Calculated properties

According to PBEsol, Ni3Co4Pt3 (space group P3m1) has a net moment of 1.01 μB per atom.
According to r2SCAN, HfTiIr2Co2Ga2 (space group P-4m2) (on the lattice of HfMnIr2Co2Ga2) has a net moment of 0.25 μB per atom.
According to TM, MnFe3PtNi (space group Pmm2) (remark: doubtful) has a net moment of 0.98 μB per atom.
At the LDA level, Ta2Mn4FeIr (space group Pm) (remark: not the ground state) shows a net moment of 0.56 μB per atom.
According to r2SCAN, GdCoPbSi2 (space group Aem2) has a net moment of 1.40 μB per atom.
According to revTPSS, CrP (space group I41md) (on the lattice of VP) has a net moment of 0.34 μB per atom.
At the GAM level, Ru6CoAl (space group Pm-3) (remark: doubtful) shows a net moment of 0.74 μB per atom.
According to revTPSS, Co3AsO8 (space group R-3m) (at 20 GPa) has a net moment of 0.17 μB per atom.
According to HSE06, CrPTe3 (space group C2/m) has a net moment of 0.58 μB per atom.
According to r2SCAN, FeIr4Al3 (space group P4/mmm) has a net moment of 0.57 μB per atom.
According to HSE06, Fe3Mn2Pt4Au3 (space group P2/m) has a net moment of 1.07 μB per atom.
At the PBEsol level, OsRhPtNi (space group Pmmm) (on the lattice of FeRhPtNi) shows a net moment of 0.00 μB per atom.
According to HSEsol, C10H22MnN4O16P4 (space group P-1) (at 5 GPa) has a net moment of 0.09 μB per atom.
According to PBEsol, Cu2CoPbSe4 (space group I-42m) has a net moment of 0.26 μB per atom.
At the PBEsol level, Sc2Fe17 (space group R-3m) shows a net moment of 1.56 μB per atom.
According to HISS, Hf2Zr2CrN5 (space group Immm) (spins alternating (001) planes) has a net moment of 0.00 μB per atom.
Measurements on unstrained FeNi3 (Pm-3m) find a saturation moment per atom of 1.183 μB (magnetic induction). At the r2SCAN level, FeNi3 (space group I4/mmm) (on the lattice of FePd3) shows a net moment of 1.41 μB per atom.
At the PBEsol level, NiAg (space group Pmma) shows a net moment of 0.13 μB per atom.
At the LDA level, RuCo5 (space group Cmmm) shows a net moment of 1.05 μB per atom.
According to PBEsol, TiFeO3 (space group R-3m) (on the lattice of TiRuO3) (remark: doubtful) has a net moment of 0.31 μB per atom.
At the PBEsol level, CoNi2Zn (space group P4/mmm) shows a net moment of 0.61 μB per atom.
According to HSE06, MnSnF6 (space group P-1) has a net moment of 0.00 μB per atom.
At the PBEsol level, rocksalt NiO (remark: not the ground state) shows a net moment of 0.54 μB per atom.
According to r2SCAN, Ni4Co4Si3Ge (space group Pm) (on the lattice of Pt4Co4Si3Ge) has a net moment of 0.47 μB per atom.